When LiCl (P63mc) is measured, a = 3.852, c = 6.118 Å (film, 223 K, powder X-ray diffraction). When LiCl (rock-salt, Fm-3m) is measured, the density is 2.068 g/cm³ (298 K).
Q: What does PBE give for wurtzite LiCl?
A: The D_calc is 1.674 g cm⁻³, the average distance from each atom to its closest neighbor is 2.389 angstrom, the lattice constant a is 3.930 angstrom, the lattice parameter c is 6.288 angstrom and the closest interatomic contact involving lithium is 2.389 angstrom.

Q: What does PBE give for Ga2BC2 [I4/mmm, tetragonal]?
A: The D_calc is 5.139 g cm⁻³, the lattice constant a is 3.318 angstrom and the mean Ga-site bond distance (CN = 5) is 2.299 angstrom.